Calculations on BiAsSe₃ (R3m, rhombohedral) (at 1 GPa) with HSE06+D3(BJ) yield a calculated smallest direct gap of 0.476 eV.

Measurements on CuInSSe (alloy, I-42d) find a band gap of 1.2 eV. With HSE06, we obtain for CuInSSe (I2₁2₁2₁, orthorhombic) a calculated smallest direct gap of 1.081 eV.

With HSE06, we obtain for AsVO4 (I41/amd) a calculated smallest direct gap of 2.436 eV.

Measurements on Mg0.25Zn0.75O (alloy, wurtzite, P63mc) find a band gap of 3.8 eV (film, 300 K, optical absorption). Calculations on ordered Mg₀.₂₅Zn₀.₇₅O (I4/mmm, tetragonal) with LDA yield a calculated smallest direct gap of 3.015 eV.

Calculations on ZnAl₂SiN₄ (I4̄2m, tetragonal) (constrained to the ZnAl₂GeN₄ lattice) with HSE06 yield a calculated smallest direct gap of 4.787 eV.

Calculations on MgP₂ (Pna2₁, orthorhombic) with TASK yield a calculated smallest direct gap of 2.217 eV.

With HSE06, we obtain for ScIn₂N₃ (P3̄m1, trigonal) (ε_biax = -1% in the (0001) plane) a calculated smallest direct gap of 2.272 eV.

With DD-r2SCANH, we obtain for Na₂AgRhCl₆ (R3, rhombohedral) a calculated smallest direct gap of 4.990 eV.

With HSEsol, we obtain for ordered Mg₀.₂₅Cd₀.₇₅Se₀.₂₅Te₀.₇₅ (P3m1, trigonal) (uniaxial strain ∥ [112̄0]: -0.75%) a calculated smallest direct gap of 1.337 eV, a strain energy E_s of 0.232 meV per atom and a uniaxial normal stress (compression negative) of -0.311 GPa.

Calculations on Mg₂PbHgTe₄ (P3m1, trigonal) with LDA yield a calculated smallest direct gap of 0.897 eV.

Experimentally, In0.5Al0.5N (alloy, wurtzite, P63mc) has an optical gap of 2.56 eV (film, sputtered on sapphire, degenerate n-type 10^20-10^21 cm-3, Burstein-Moss shifted). Calculations on ordered In₀.₅Al₀.₅N (P3m1, trigonal) (+1% (112̄0) biaxial strain, out-of-plane dimension fixed) with HSE06 yield a calculated smallest direct gap of 1.963 eV.

Measurements on unstrained Ga2O3 (β, C2/m) find a smallest direct gap of 4.9 eV (ARPES). Calculations on monoclinic Ga₂O₃ (ε_biax = -1.2% in the (100) plane) with WC yield a calculated smallest direct gap of 2.247 eV.

Calculations on Ga₄N₃P (P4̄3m, cubic) (constrained to the Al₄N₃P lattice) with HSE06 yield a calculated smallest direct gap of 0.780 eV.

With HISS, we obtain for VFe₄AlSi₂ (R3̄m, rhombohedral) (ε_biax = -0.75% in the (101̄0) plane) a calculated smallest direct gap of 2.230 eV, a strain energy E_s of 2.364 meV per atom and a mean biaxial stress (tension positive) of -4.992 GPa.

Calculations on Al5N2P3 (R3m) (-0.8% uniaxial strain along [11-20]) with HISS yield a calculated smallest direct gap of 1.088 eV, a strain energy E_s of 0.518 meV per atom and a uniaxial normal stress (compression negative) of -1.315 GPa.

With DD-PBE0, we obtain for Cd₂BeS₂Te (I4̄m2, tetragonal) a calculated smallest direct gap of 1.790 eV.

With TASK, we obtain for NaYSSe (R3m, rhombohedral) a calculated smallest direct gap of 4.071 eV.

With PBEsol, we obtain for NaCdAsO4 (I-4) a calculated smallest direct gap of 2.737 eV.

With mBJ, we obtain for Sr₆Se₃TeS₂ (C2/m, monoclinic) (constrained to the Ba₆Se₃TeS₂ lattice) a calculated smallest direct gap of 3.297 eV.

With GW (G₀W₀@PBE), we obtain for half-Heusler LiZnP a calculated smallest direct gap of 2.479 eV.

Calculations on OsGa3 (P42/mnm) (+2.4% biaxial strain in the (001) plane, other dimensions held) with PBEsol yield a calculated smallest direct gap of 0.841 eV.

In the lab, MgTe (F-43m) shows a band gap of 3.6 eV. Calculations on MgTe (P4/nmm) with HSE06+D3 yield a calculated smallest direct gap of 2.653 eV.

Calculations on ordered RbMg₀.₅Zn₀.₅F₃ (Fm3̄m, cubic) with HSE06 yield a calculated smallest direct gap of 8.096 eV.

Calculations on Rb2CdF4 (I4/mmm) with r2SCAN+rVV10 yield a calculated smallest direct gap of 5.669 eV.

Calculations on wurtzite Si₀.₅Ge₀.₅ with r2SCANh yield a calculated smallest direct gap of 1.274 eV.

Calculations on BAlAs2 (Pmm2) (+3% biaxial strain in the (001) plane) with r2SCAN yield a calculated smallest direct gap of 0.554 eV.

With HSE06, we obtain for NaLiCdTiO4 (I-4) (-1.5% biaxial strain in the (001) plane) a calculated smallest direct gap of 5.248 eV.

In the lab, GeO2 (rutile, P42/mnm) at ambient pressure shows a band gap of 4.68 eV. With DD-RSH-CAM, we obtain for GeO₂ (Ibam, orthorhombic) (at 6 GPa) a calculated smallest direct gap of 6.706 eV.

Measurements on GaAl2N3 (alloy, P63mc) find a band gap of 4.87 eV (film, optical transmittance and reflectance). With WC, we obtain for GaAl₂N₃ (Imm2, orthorhombic) (ε_biax = -2% in the (001) plane) a calculated smallest direct gap of 3.351 eV.

With revPBE0, we obtain for LiLa2AuO2Se2 (P-4m2) (+2.4% biaxial strain in the (001) plane, other dimensions held) a calculated smallest direct gap of 2.749 eV.

With evGW@r2SCAN, we obtain for ordered Na₀.₅Li₀.₅AuF₄ (C2/m, monoclinic) a calculated smallest direct gap of 8.028 eV.

With B1WC, we obtain for AlSbO₄ (P2₁/c, monoclinic) (constrained to the ScSbO₄ lattice) a calculated smallest direct gap of 2.121 eV.